Calculated properties

Crystal & Space group & System & Theory & Remark & Result & experimental value \\
\hline
rubidium sodium beryllium fluoride (RbNaBeF$_{4}$) & P6$_{3}$, No. 173 & - & r2SCAN & - & average volume per atom 16.2 Å3/atom & - \\
SiGe$_{7}$ & P$\bar{4}$3m, No. 215 & (111) plane strained biaxially by +1.6%, remaining dimensions unchanged & PBEsol & without LO-TO splitting & highest Γ-point phonon frequency 367 cm⁻¹ & - \\
SnSi$_{5}$Ge$_{6}$ & P3m1, No. 156 & - & PET-OMat-S (machine-learned potential) & - & average volume per atom 23.1 Å3/atom & - \\
tantalum molybdenum tungsten arsenide (TaMo$_{2}$WAs$_{6}$) & Cm, No. 8 & - & revPBE & doubtful: it includes the strain energy of another functional's geometry & ΔE$_{f}$ -0.21 eV/atom & - \\
tin tetrachloride (SnCl$_{4}$) & C2/c, No. 15 & - & PBE+D3(BJ) & - & ΔE$_{f}$ -1.04 eV/atom & - \\
Ta2MoC3 & C2/m & +0.75% uniaxial strain along [001] & r2SCAN & - & longest Ta bond length in the first coordination shell 2.262 Å; mean transverse strain ε$_{trans}$ -0.193 % & - \\
C54 TiGe2 & Fddd & +1.8% shear strain between [010] and [001] & r2SCAN & - & DOS within ~0.2 eV of E$_{F}$ 0.328 states/eV per atom & - \\
wurtzite AlAs & P63mc & -1.5% biaxial strain in the (0001) plane & r2SCAN & - & theoretical direct band gap 2.549 eV & unstrained AlAs (zincblende, F-43m): smallest direct gap = 3.1 eV (low temperature) \\
diamond-cubic germanium & Fd$\bar{3}$m, No. 227 & - & PBE & - & average volume per atom 23.9 Å3/atom & volume = 22.64 Å³/atom (298 K, diffraction) \\
Co$_{2}$Ni$_{2}$GeSi$_{3}$ & Pm, No. 6 & -3% (100) biaxial strain & MACE-MPA-0 (machine-learned potential) & - & E$_{strained}$ − E$_{unstrained}$ 18.43 meV/atom; mean biaxial stress (tension positive) -8.220 GPa & - \\
Zn3HgS2Se2 & Pmm2 & - & Stillinger-Weber (force field) & - & average volume per atom 22.6 Å3/atom & - \\
HfZrGe$_{2}$O$_{8}$ & P422, No. 89 & (001) plane strained biaxially by +2.4%, remaining dimensions unchanged & HSE06@PBE & - & theoretical direct band gap 5.536 eV & - \\
h-tungsten trioxide & P6/mmm, No. 191 & - & PBEsol & - & theoretical band gap E$_{g}$ 0.58 eV & WO3 (hexagonal, P6/mmm): optical gap = 3.17 eV (nanostructure, hydrothermal nanosheet film grown with 20% ethanol, UV-Vis Tauc plot) \\
Fe6GaSn & P-6m2 & no spin & PBE & - & a 5.220 Å; lattice parameter c 4.095 Å; mass density 8.994 g/cc; average nearest-neighbor distance 2.471 Å & - \\
SrPbPI & Pmm2, No. 25 & - & HSE06 & - & theoretical direct band gap 1.738 eV & - \\
scandium gallium aluminum phosphide (ScGa$_{3}$Al$_{2}$P$_{6}$) & P3m1, No. 156 & - & PBEsol & - & minimum optical phonon frequency ω$_{min}$ at the Γ point (imaginary modes negative) 20.25 cm⁻¹; average ε$_{∞}$ 9.851 & - \\